At the SOGGA level, NbTi2S2Se4 (space group P3m1) (remark: doubtful: it includes the strain energy of another functional's geometry) shows a formation energy of -1.0 eV per atom.

At the HSE06+D3 level, antimony selenobromide (SbSeBr) (space group P3m1) shows a calculated smallest direct gap of 1.496 eV.

At the r2SCAN meta-GGA level, neptunium trihydride (NpH3) (space group P-3m1) (+3.6% biaxial strain in the (0001) plane) shows a net magnetic moment of 0.0 μB per atom.

Experiment gives unstrained Ti3Cu4 (I4/mmm) a volume of 13.86 Å³/atom (diffraction). At the DFT (PBEsol) level, Ti3Cu4 (space group I4/mmm) (+1.5% uniaxial strain along [110]) shows a volume of 14 Å³ per atom.

According to r2SCAN meta-GGA, Fe6In2SnSb (space group P-6m2) (no spin) has a lattice constant a of 4.205 Å, a lattice constant c of 9.943 Å, a density of 8.783 g/cm³ and a mean distance to the nearest neighbour of 2.431 Å.

At the SOGGA level, Sr4Mg5La (space group P4/mmm) shows a volume of 34 Å³ per atom.

At the r2SCAN meta-GGA level, CoRuAs (space group F-43m) shows a formation energy of 0.0 eV per atom.

At the DFT (PBEsol) level, Sc4As3N (space group Pm-3m) shows a formation energy of -1.2 eV per atom.

According to DFT (PBEsol), Ca5MgTe5S (space group Cm) (-1.5% biaxial strain in the (100) plane) has a volume of 28 Å³ per atom.

At the r2SCAN meta-GGA level, NaUN4 (space group R-3m) shows a formation energy of 0.5 eV per atom.

According to PBEsol+U+SOC, Gd2Cu2S5 (space group P42/m) has a net magnetic moment of 1.5 μB per atom.

According to MS2, CaMn2O5 (space group Pmmn) has a calculated smallest direct gap of 1.295 eV.

According to DFT (PBEsol), MgNiSn2O6 (space group R3) (no spin) has a volume of 11 Å³ per atom.

According to WC, PbTe (space group P63/mmc) (+2% uniaxial strain along [0001]) has an energy relative to the unstrained cell of 1.731 meV/atom, a uniaxial stress, positive in tension of 0.888 GPa and a median energy of the optical transitions of 2.148 eV.

At the r2SCAN meta-GGA level, Sr4Ga6O12S (space group I-43m) shows a mean electron effective mass of 0.41 electron masses.

According to DFT (PBEsol), BaZn2Si (space group P63/mmc) has a bulk modulus of 49 GPa.